{"compound": "Ga5P2As2Sb", "space_group": "Imm2", "method": "DFT-PBEsol", "mean electron mass [electron masses]": 0.04}
{"compound": "AlAs", "system": "+1.5% biaxial strain in the (110) plane", "measured": "unstrained AlAs (sphalerite, F-43m): thermal conductivity = 84 W/(m K) (300 K)", "method": "PET-OMat-S (machine-learned potential)", "mean lattice thermal conductivity at 300 K [W/(m K)]": 72.40, "mean lattice thermal conductivity at 300 K with a single isotope of each element [W/(m K)]": 72.40}
{"compound": "NbTiGe", "space_group": "P4/nmm", "method": "hybrid DFT (HSE06)", "remark": "doubtful: it includes the strain energy of another functional's geometry", "energy relative to the P-62m structure [meV/atom]": 90.12}
{"compound": "BaSrC2O6", "space_group": "Pm", "method": "DFT-PBEsol", "static permittivity": 8.4}
{"compound": "orthorhombic beta-AlLiO2", "measured": "density = 2.685 g/cm³ (β, orthorhombic), a = 5.28, b = 6.3, c = 4.9 Å (on the paper's own axes)", "method": "hybrid DFT (HSE06)", "density [g/cm³]": 2.718, "mean distance to the nearest neighbour [Å]": 1.813, "lattice constant a [Å]": 5.261, "lattice constant b [Å]": 6.263, "lattice constant c [Å]": 4.889, "mean distance from the Li site to its 4 nearest neighbours [Å]": 1.992}
{"compound": "gamma-TeO2", "system": "+4.5% shear strain between [010] and [001]", "method": "N12", "energy relative to the unstrained cell [meV/atom]": 4.225, "shear stress [GPa]": 1.898}
{"compound": "Al4NiRhRu2", "space_group": "Pmm2", "system": "-2% uniaxial strain along [100]", "method": "r2SCAN+SOC", "volume [Å³ per atom]": 12.8}
{"compound": "CAsO3", "space_group": "R-3m", "method": "r2SCAN+D3(BJ)-ATM", "lowest optical phonon at the zone centre (negative if imaginary) [cm⁻¹]": -290.4, "mean electronic relative permittivity": 6.670, "long-wavelength refractive index (mean over directions)": 2.583}
{"compound": "PdAlSn", "space_group": "F-43m", "method": "HSE03", "density of states within about 0.2 eV of the Fermi level [states/eV per atom]": 0.285, "mean Fermi velocity [10⁵ m/s]": 11.79, "shear modulus (Hill average) [GPa]": 32.81, "Young's modulus (Hill average) [GPa]": 89.11, "elastic constant C11 [GPa]": 140.9, "elastic constant C12 [GPa]": 86.40}
{"compound": "SnC", "space_group": "P42/mnm", "method": "DFT (r2SCAN)", "highest zone-centre vibration of the computed cell [cm⁻¹]": 694.5}
{"compound": "RbCs3Br4", "space_group": "Cmmm", "method": "PET-OMat-S (machine-learned potential)", "energy of formation [eV per atom]": -1.90}
{"compound": "HgYO6I", "space_group": "P312", "system": "on the lattice of AcHgO6I", "method": "DFT-PBEsol", "remark": "without LO-TO splitting", "top optical phonon [cm⁻¹]": 609}
{"compound": "NiPtCo2Mo2", "space_group": "P4/mmm", "method": "DFT (r2SCAN)", "remark": "without LO-TO splitting", "top optical phonon [cm⁻¹]": 285}
{"compound": "InGa3Sb4", "space_group": "Cm", "measured": "Ga0.75In0.25Sb (alloy, F-43m): band gap = 0.5 eV (polycrystal, 300 K, electrical and optical)", "method": "hybrid DFT (HSE06)", "calculated band gap [eV]": 0.37}
{"compound": "Bi2MgTe4", "space_group": "R-3m", "method": "rVV10", "hole mass (harmonic mean over directions) [m_e]": 0.192, "shear modulus (Hill average) [GPa]": 18.75, "Young's modulus (Hill average) [GPa]": 47.86, "elastic constant C11 [GPa]": 65.80, "elastic constant C12 [GPa]": 24.11}
{"compound": "ZrHfO2", "space_group": "P321", "method": "OFR2", "density of states within about 0.4 eV of the Fermi level [states/eV per atom]": 0.055, "energy of mixing from ZrO and HfO in the P-62m structure [meV/atom]": 3.191}